First-principles data

Q: What does MACE-MPA-0 (machine-learned potential) give for Cr2AlVSe6 (space group R3)?
A: The volume is 20.6 A^3/atom.

Task: estimate the SevenNet-0 (machine-learned potential) result for Co2NiGe6 (space group P-3m1).
Answer: bulk elastic modulus 112 GPa

Q: What does GGA-PBE give for manganese monotelluride (space group P63/mmc) (under an applied pressure of 1 GPa)?
A: The mean Fermi velocity ⟨vF⟩ is 3.233 10⁵ m/s and the largest local spin magnetic moment μ_spin is 3.563 μ_B.
Experimentally, MnTe (P63/mmc) has an ordered moment of 4.62 μB (for Mn, at 2 K, by neutron diffraction, on a single crystal).

Task: estimate the GGA-PBEsol result for ZrTaCN (space group P4/mmm).
Answer: elastic stiffness constant C13 113.5 GPa, elastic stiffness constant C33 621.3 GPa, elastic stiffness constant C44 152.7 GPa, ν (Hill average) 0.236, longitudinal acoustic velocity (polycrystalline average) 7.182 km s⁻¹ and vt (polycrystal) 4.223 km s⁻¹

Task: estimate the SevenNet-0 (machine-learned potential) result for SiGe (space group Cm) ((001) plane strained biaxially by +3.6%, remaining dimensions unchanged).
Answer: strain energy Es 26.21 meV atom⁻¹ and average in-plane stress (σxx + σyy)/2 (tensile > 0) 4.911 GPa

Q: What does GFN1-xTB (tight binding) give for TaSi5C6 (space group P3m1) ((11-20) plane strained biaxially by -2.4%, remaining dimensions unchanged)?
A: The computed bandgap is 0.00 eV.

Task: estimate the GGA-PBE result for MgZn4O8 (space group F-43m).
Answer: volume 11.9 A^3/atom

Q: What does MACE-MPA-0 (machine-learned potential) give for In2GaAs3 (space group I-4m2)?
A: The elastic stiffness constant C44 is 34.26 GPa, the ν (Hill average) is 0.314, the theoretical Vickers hardness (Hv, empirical model) is 3.476 GPa, the longitudinal acoustic velocity (polycrystalline average) is 4.030 km s⁻¹, the vt (polycrystal) is 2.099 km s⁻¹ and the θD^el is 230.9 K.

Q: What does PET-OMat-S (machine-learned potential) give for Sn2TeS (space group P4/mmm) (fixed Pb2TeS cell)?
A: The elastic stiffness constant C44 is 11.29 GPa, the ν (Hill average) is 0.224, the longitudinal acoustic velocity (polycrystalline average) is 3.184 km s⁻¹, the vt (polycrystal) is 1.898 km s⁻¹ and the θD^el is 198.0 K.

Task: estimate the GGA-PBE result for Cd3Ga2SnO8 (space group Cm) (-2% (100) biaxial strain) (remark: doubtful).
Answer: harmonic average of the effective mass of holes over crystal directions 1.606 mₑ

Task: estimate the LDA result for AlB3N3P (space group Cm).
Answer: enthalpy of formation -0.86 eV/atom

Task: estimate the AM05 result for Ti3Ta3C4Si2 (space group P3m1).
Answer: density of states within about 0.4 eV of the Fermi energy 0.371 states/eV per atom

Task: estimate the GGA-PBEsol result for In2AlAs3 (space group I-4m2).
Answer: θD^el 272.8 K

Q: What does r²SCAN give for ThP2C (space group R-3m) (on the lattice of ThB2C)?
A: The minimum optical phonon frequency ω_min at the Γ point (imaginary modes negative) is -492.4 cm⁻¹.

Q: What does GGA-PBE give for TiTa2Ge2Si4 (space group C2)?
A: The lattice constant a is 4.842 Å, the b-axis lattice constant is 8.410 Å, the lattice parameter c is 6.679 Å, the mass density is 8.150 g/cm3, the average nearest-neighbor distance ⟨dNN⟩ is 2.595 Å and the interaxial angle β in the conventional cell is 90.11 deg.

Q: What does LDA give for sulfur hexachloride (space group Im-3m)?
A: The density of states within about 0.2 eV of the Fermi energy is 0.962 states/eV per atom, the elastic stiffness constant C11 is 94.79 GPa, the elastic stiffness constant C12 is 11.41 GPa and the elastic stiffness constant C44 is -11.01 GPa.

Task: estimate the rev-vdW-DF2 result for V2WMoS8 (space group P-6m2) (+1.5% (0001) biaxial strain).
Answer: lattice constant a 3.212 Å, lattice parameter c 24.02 Å, mass density 4.936 g/cm3, average nearest-neighbor distance ⟨dNN⟩ 2.393 Å, shortest bond length from V to its first coordination sphere 2.365 Å and longest center-to-vertex distance in the V coordination polyhedron 2.366 Å

Q: What does r2SCAN+rVV10 give for Sn3S2Te (space group I4/mmm)?
A: The enthalpy of formation is -0.35 eV/atom.

Task: estimate the SevenNet-l3i5+D3(BJ) (machine-learned potential) result for calcite-type strontium carbonate (uniaxially strained by -1.5% along [1-100]).
Answer: volume 14.5 A^3/atom
As measured, unstrained SrCO3 (Pnma) has a volume of 12.84 Å³/atom (diffraction).

Task: estimate the SevenNet-0 (machine-learned potential) result for CuSrLaTeO6 (space group F-43m) (remark: without LO-TO splitting).
Answer: top zone-centre optical mode 542 cm⁻¹

Q: What does PET-MAD-S 1.6 (machine-learned potential) give for Mg3Cu5 (space group C222) (remark: without LO-TO splitting)?
A: The top zone-centre optical mode is 357 cm⁻¹.

Q: What does PET-OMat-S (machine-learned potential) give for Mn3Co3Ga2N2 (space group Pmmm) ((100) plane strained biaxially by -3%, remaining dimensions unchanged)?
A: The strain energy Es is 28.15 meV atom⁻¹ and the average in-plane stress (σxx + σyy)/2 (tensile > 0) is -15.71 GPa.

Q: What does MACE-MPA-0 (machine-learned potential) give for Ba2TaIrO6 (space group P4/mmm)?
A: The minimum optical phonon frequency ω_min at the Γ point (imaginary modes negative) is 65.02 cm⁻¹.

Task: estimate the PET-MAD-S 1.6 (machine-learned potential) result for In4Cl3Br (space group P4/mmm).
Answer: enthalpy of formation -0.90 eV/atom